Calculated properties

compound; space group; case; method; remark; result; measured
HfS₂Se₂Sn; -; two-dimensional structure; r²SCAN; -; calculated minimum direct band gap 1.283 eV; -
AlGaIn₂N₄; Cm; +1% uniaxial strain along [100]; PBE; -; "ΔE vs. the undeformed cell 0.792 meV per atom; uniaxial tensile stress (negative in compression) 1.968 GPa"; -
c-zirconium oxide; -; -; MACE-MPA-0 (machine-learned potential); -; volume per atom 11.4 Å³/atom; volume = 11.34 Å³/atom (diffraction)
GeHfN₈Si₄; Pm; +2.25% uniaxial strain along [010], other dimensions held; GFN1-xTB (tight binding); -; calculated Eg 2.12 eV; -
GeO₈Si₂Sn; P3; -; r²SCAN; -; formation enthalpy -2.29 eV atom⁻¹; -
titanium monosilicide (TiSi); Cmmm; -3.6% uniaxial strain along [001], other dimensions held; PBEsol; without LO-TO splitting; top zone-centre optical mode 403 cm-1; -
chromium orthoniobate (CrNbO₄); I-4m2; +3% biaxial strain in the (001) plane; r²SCAN; -; "lattice parameter along the a axis 4.016 Å; cell length c 9.213 Å; ρ 4.668 g/cc; average nearest-neighbor distance 1.972 Å; d_min(Cr–first shell) 1.992 Å; longest center-to-vertex distance in the Cr coordination polyhedron 2.039 Å"; -
NaMo6Se8; R-3; at 4 GPa; r2SCAN+rVV10; -; calculated Eg 0.00 eV; -
rock-salt barium sulphide; -; -; LDA; -; volume per atom 31.1 Å³/atom; volume = 32.58 Å³/atom (diffraction)
Ge₃SiW₂; Amm2; -; PET-OMat-S (machine-learned potential); -; volume per atom 15.0 Å³/atom; -
Cl₆PtRb₂Zn; P-3m1; -; rSCAN; doubtful: a missing or small moment may come from starting with too little spin, or none; electronic DOS in a window of about ±0.2 eV centered on the Fermi energy 0.767 states/eV per atom; -
C₅GeSi₄; I-4m2; -2.4% uniaxial strain along [110]; r2SCAN+D3(BJ); -; volume per atom 10.4 Å³/atom; -